B₄PN₃ [P-43m, cubic] by PBE → E_f -0.5 eV per atom
NaBiO2 [P21/m] by r2SCAN → E_f -1.3 eV per atom
TaTiSiGe [Pmn2₁, orthorhombic] by PBE → E_f -0.3 eV per atom
WMoPt3Al7 [P312] by r2SCAN → E_f -0.4 eV per atom
NbY₃O₇ [Cmcm, orthorhombic] by SevenNet-0 (machine-learned potential) → E_f -3.3 eV per atom
indium monobismuthide [Immm, orthorhombic] by MACE-MPA-0 (machine-learned potential) → E_f 0.0 eV per atom
Sb₄S₃Se₃ [Pm, monoclinic] by PBE+D3(BJ) → E_f -0.3 eV per atom
β-Si3N4 [P63/m] by PBEsol (remark: doubtful: it includes the strain energy of another functional's geometry) → E_f -1.3 eV per atom; vs experiment: formation enthalpy -828 kJ/mol (powder, 298.15 K, fluorine combustion calorimetry)
InAl₂Sc₅N₈ [Cmm2, orthorhombic] by AM05 (remark: doubtful: it includes the strain energy of another functional's geometry) → E_f -1.4 eV per atom
AlIn₂PAs₂ [Imm2, orthorhombic] by r2SCAN → E_f -0.5 eV per atom
Sn₂Sr₃O₇ [Cmcm, orthorhombic] by LDA (remark: doubtful: it includes the strain energy of another functional's geometry) → E_f -2.7 eV per atom
CdI2-type hafnium disulphide, sheet, 1L by LDA (remark: doubtful: it includes the strain energy of another functional's geometry) → E_f -1.7 eV per atom
Ga3Al2As2Sb3 [Cm] by MACE-MPA-0 (machine-learned potential) → E_f -0.2 eV per atom
rock-salt SrO [Fm-3m] by PBEsol → E_f -2.8 eV per atom; vs experiment: formation enthalpy -141.1 kcal/mol (NaCl type)
Cs2RbGa9 [I-4m2] by PET-OMat-S (machine-learned potential) → E_f -0.2 eV per atom
HfTiCSi [Pmc21] by PBE → E_f -0.4 eV per atom
Co₃Ge₂ [P-6m2, hexagonal] by PBE (remark: doubtful: it includes the strain energy of another functional's geometry) → E_f -0.1 eV per atom
Ga₃Y [P6₃/mmc, hexagonal] by PET-MAD-S 1.6 (machine-learned potential) → E_f -0.6 eV per atom
Hf3Zr3C4N2 [P321] by PBEsol → E_f -1.2 eV per atom
SnZr₂HfO₈ [I-4, tetragonal] by PBEsol → E_f -3.1 eV per atom
CrFeB2 [Pmc21] by PET-OMat-S (machine-learned potential) → E_f -0.4 eV per atom
SnGeO4 [Immm] by r2SCAN+rVV10 → E_f -1.9 eV per atom
B₆P₅N [Cm, monoclinic] by PBEsol → E_f -0.4 eV per atom
Ni₂IrRuPt₄Si₈ [Cm, monoclinic] by r2SCAN (remark: doubtful: it includes the strain energy of another functional's geometry) → E_f -0.7 eV per atom
MoWSi₄ [I4₁/amd, tetragonal] by PBE (remark: doubtful: it includes the strain energy of another functional's geometry) → E_f -0.4 eV per atom
GaIn₃N₃As [P3m1, trigonal] by r2SCAN+rVV10 (remark: doubtful: it includes the strain energy of another functional's geometry) → E_f 0.0 eV per atom
In₄S₃Te₃ [Cm, monoclinic], sheet, 1L by PET-OMat-S+D3(BJ) (machine-learned potential) → E_f -0.4 eV per atom
Sn₂GeSi₃N₈ [Pm, monoclinic] by MACE-MPA-0 (machine-learned potential) → E_f -0.4 eV per atom
NbZrHfN₃ [I4mm, tetragonal] by PBEsol → E_f -1.7 eV per atom
Pd2Si [P-62m] by PBE (remark: doubtful: it includes the strain energy of another functional's geometry) → E_f -0.7 eV per atom; vs experiment: formation enthalpy -240 kJ/mol, or -0.828 eV/atom (298 K)
Si₃Ge₃N₈ [R-3m, rhombohedral] by PET-OMAD-S (machine-learned potential) → E_f -0.7 eV per atom
Ca₈P₂SbAsI₄ [P-1, triclinic] by PBE+D3 (remark: doubtful: it includes the strain energy of another functional's geometry) → E_f -1.5 eV per atom